First-principles data

With PBEsol0, we obtain for FeSi-type ruthenium monosilicide a calculated band gap of 1.37 eV. When it is measured, the band gap is 0.26 eV (electrical transport).
Calculations on TiVO4 (space group Pmn21) with PBEsol (remark: doubtful: the gap is so narrow that the bands may be crossed or inverted) yield a calculated band gap of 0.03 eV.